Computed values

* AlB2-type vanadium diboride: DFT-PBEsol lattice constant a 2.983 angstrom, cell parameter along the c axis 2.989 angstrom, mass per unit volume 5.232 g/cm3, mean nearest-neighbor separation 1.908 angstrom; vs measured: a = 3, c = 3.1 Å (hexagonal), density = 5.05 g/cm³
* A15 Cr3Ir, uniaxial strain ε = +0.8% along [110]: PET-OMAD-S (machine-learned potential) atomic volume 12.1 Å3/atom; vs measured: unstrained Cr3Ir (Pm-3n): volume = 12.71 Å³/atom (diffraction)